DFT results

DFT (r2SCAN) gives Sn4B2O11 (P2) a calculated band gap of 1.71 eV.
DFT (r2SCAN) gives Y6ZrTe8 (P-1) a calculated band gap of 0.00 eV.
hybrid DFT (HSE06) predicts that SrGeO3 (P-1) has a calculated band gap of 5.25 eV. Experiment gives SrGeO3 (cubic perovskite, Pm-3m) a band gap of 2.7 eV.
DFT (r2SCAN) gives CaYO2 (R-3m) a shear modulus of 32 GPa and a Young's modulus of 85 GPa.
r²SCAN+rVV10 predicts that GdIn7Se19S (P2_1) has a formation energy of -0.55 eV per atom.
DFT (r2SCAN) gives SrCu2O2 (Immm) a magnetic moment of 0.00 μB per atom.
r²SCAN+U predicts that Sr2TaVO6 (I4/mmm) has a density of 6.68 g/cm³.
DFT (r2SCAN) gives Sc6Os6Ga16Al (Fm-3m) a shear modulus of 68 GPa and a Young's modulus of 172 GPa.
r²SCAN+U predicts that a (001) slab of Zn2Fe3(SeO4)6 (P-1) (on: cation) has an adsorption energy of H2O on a metal or metalloid ion of -0.83 eV, an adsorption energy of NH3 on a metal or metalloid ion of -1.19 eV and an adsorption energy of H2O on a metal or metalloid ion less that of NH3 of 0.36 eV.
DFT (r2SCAN) predicts that FeRh3 (Pm-3m) has a volume of 13.5 Å³ per atom.
DFT (r2SCAN) gives LaTa2O6 (R32) a density of 8.02 g/cm³, an energy above competing phases of 78 meV/atom, a cohesive energy of 7.34 eV/atom and a states at Fermi level of 0.22 per eV per atom.
HSE06, as a correction to r²SCAN+rVV10 predicts that a (001) slab of CsMg4SbTe3 (P2_1) (atoms: as cut) has an ionisation energy by HSE06 of 3.89 eV and an electron affinity by HSE06 of 1.30 eV.
r²SCAN+rVV10 gives KS6 (C2) a density of 2.00 g/cm³ and a cohesive energy of 3.10 eV/atom.
r²SCAN+rVV10 gives a (001) slab of Li4In6Se11 (C2) a surface energy of 0.60 J/m².
r²SCAN+U ΔSCF, scaled to measurement gives Ca2Gd4Al7Si3O23N (C2) (site: Gd1) an energy of Ce³⁺'s lowest 4f-5d absorption of 2.03 eV and an energy of Ce³⁺'s 5d-4f emission of 1.64 eV.
r²SCAN+rVV10 predicts that K2SrNi4Ge4 (I4/mmm) has a volume of 20.7 Å³ per atom.
DFT (r2SCAN) predicts that NdYb2Ag2 (P4/mbm) has a formation energy of -0.26 eV per atom.
r²SCAN+rVV10 gives a (001) slab of Ge2As2S6ClF (P-1) a semilocal ionisation energy of 7.04 eV and a semilocal electron affinity of 4.70 eV.
DFT (r2SCAN) gives thiospinel ZnCo2S4 a shear modulus of 63 GPa and a Young's modulus of 160 GPa.
G0W0 from r²SCAN (with r²SCAN's spin-orbit coupling added) predicts that Ba3BiO5 (Pmn2_1) has a calculated least direct gap by G0W0 with spin-orbit coupling of 3.51 eV and a calculated excess of the least direct gap over the band gap by G0W0 with spin-orbit coupling of 0.18 eV.
DFT (r2SCAN) gives NiPd2Te2 (C2) a bulk modulus of 89 GPa.
DFT (r2SCAN) gives the (110) surface of Rb2SnO3 (Cmcm) an ionization energy of 3.24 eV.
RPBE against the same mixture relaxed again predicts that Ca6Zn2As2Se5 (R-3m) (compare: mixture) has an energy in RPBE above the mixture of its competing phases of 1 meV per atom.
DFT (r2SCAN) predicts that the (010) surface of Cs2SnTe3 (C2/m) has a surface energy of 0.10 J/m².
HSEsol gives Zn29PtTe24S6 (C2) (remark: the magnetic order is undecided) a largest atomic moment of 0.68 μB and a magnetisation of 0.01 T.
DFT (r2SCAN) gives Mn4Pd (I4/m) a bulk modulus of 97 GPa.
r²SCAN+rVV10 predicts that Mg2Sb4SiI8 (P3m1) has a density of 4.69 g/cm³, an energy above competing phases of 40 meV/atom and a cohesive energy of 2.67 eV/atom.
r²SCAN+U gives CoCrO4 (Cmcm) a volume of 11.9 Å³ per atom. Measurements on it find a volume of 11.92 Å³/atom (diffraction).
r²SCAN+rVV10 predicts that ZnTi4Se8I (R3m) has a bulk modulus of 18 GPa.
DFT (r2SCAN) gives NaAgScInO4 (P2_1/m) an electronic permittivity by r2SCAN of 4.38.
DFT (r2SCAN) predicts that Ti3Ni3Sb4 (I-43d) has a magnetic moment of 0.00 μB per atom.
DFT (r2SCAN) predicts that Ca4Ru6O19 (I23) has a density of 4.76 g/cm³, an energy above competing phases of 60 meV/atom and a cohesive energy of 5.17 eV/atom.